Calculated properties

PBE run on RhPtO4 [Cmmm], neutral O vacancy (next to 2 Pt and 1 Rh), 24-atom cell finished: DOS within ~0.4 eV of EF = 0.629 states/eV per atom
r2SCAN run on Ag4WO4 [I4/mmm] (remark: doubtful) finished: directional harmonic mean hole mass ⟨1/mh*⟩⁻¹ = 0.360 m0
LDA run on 2H-PbI2 [P-3m1] finished: average volume per atom = 39.4 A^3/atom; vs measured: volume = 41.79 Å³/atom (diffraction)
HSE06@PBE run on wurtzite CdSe, (10-10) surface plane, 14.9 Å thin film finished: calculated smallest direct gap = 1.813 eV; vs measured: CdSe (P63mc): band gap = 1.75 eV (n-type)